[GGA-PBEsol] Li2ClF (P4/mmm): ΔEf = -2.25 eV per atom
[GGA-PBE] rock-salt lutetium nitride (remark: doubtful: it includes the strain energy of another functional's geometry): ΔEf = -1.91 eV per atom; vs experiment: formation enthalpy = -72.2 kcal/mol (NaCl type)
[MACE-MPA-0 (machine-learned potential)] ScInO3 (R3c): ΔEf = -2.68 eV per atom
[PBE+D4] Sr4As2O (I4/mmm) (remark: doubtful: it includes the strain energy of another functional's geometry): ΔEf = -1.59 eV per atom
[PET-OMat-S (machine-learned potential)] Ni3Cu (I4/mmm): ΔEf = 0.03 eV per atom
[LDA] Ru4Cu3Al3 (C2/m) (remark: doubtful: it includes the strain energy of another functional's geometry): ΔEf = -0.13 eV per atom
[LDA] ordered PbHf0.5Ti0.5O3 (I4/m): ΔEf = -2.80 eV per atom
[GGA-PBE] magnesium titanate (C2/m) (remark: doubtful: it includes the strain energy of another functional's geometry): ΔEf = -2.86 eV per atom; vs experiment: MgTiO3 (R-3): formation enthalpy = -1571.1 kJ/mol (298 K)
[GGA-PBEsol] BaSrNF (R3m): ΔEf = -1.87 eV per atom
[GGA-PBE] corundum-type indium oxide (R-3c) (remark: doubtful: it includes the strain energy of another functional's geometry): ΔEf = -1.54 eV per atom; vs experiment: formation enthalpy = -925.92 kJ/mol (α, 298 K)
[PBE+D3(BJ)] vacancy-ordered double perovskite cesium hexachloroplumbate(IV) (remark: doubtful: it includes the strain energy of another functional's geometry): ΔEf = -1.52 eV per atom
[PBEsol+D3(BJ)] CsInF3 (Fm-3m): ΔEf = -2.66 eV per atom
[PET-MAD-S 1.6 (machine-learned potential)] ordered Sc0.25Al0.75N (Pm-3m): ΔEf = -1.52 eV per atom
[GGA-PBE] barium iron tantalate (P4/mmm): ΔEf = -2.59 eV per atom
[GGA-PBE] ordered K0.5Li0.5Ta0.5Nb0.5O3 (F-43m) (remark: doubtful: it includes the strain energy of another functional's geometry): ΔEf = -2.57 eV per atom
[r²SCAN] FeGa (Pm-3m): ΔEf = 0.09 eV per atom
[SevenNet-l3i5+D3(BJ) (machine-learned potential)] Sn7ZnO8 (Pmm2): ΔEf = -1.31 eV per atom
[PET-OMAD-S (machine-learned potential)] LuSc2N3 (P-3m1): ΔEf = -1.93 eV per atom
[GGA-PBEsol] BaSrTiSnO6 (Pmmm): ΔEf = -2.77 eV per atom
[MACE-MPA-0 (machine-learned potential)] Ga2Sc3AlB2N8 (C2) (remark: doubtful: it relaxed to a cell whose proportions differ from the given one's by over 8%): ΔEf = -0.98 eV per atom
[PET-MAD-S 1.6 (machine-learned potential)] Ca2WN2 (C2/m): ΔEf = -0.86 eV per atom
[SevenNet-l3i5 (machine-learned potential)] Fe2CoNiB4 (Pm): ΔEf = -0.36 eV per atom
[GGA-PBEsol] Si3C2Ge (I-4m2): ΔEf = 0.14 eV per atom
[GGA-PBEsol] gamma-TiCu (P4/nmm): ΔEf = -0.15 eV per atom; vs experiment: formation enthalpy = -19.2 kJ/mol (powder, high-temperature calorimetry)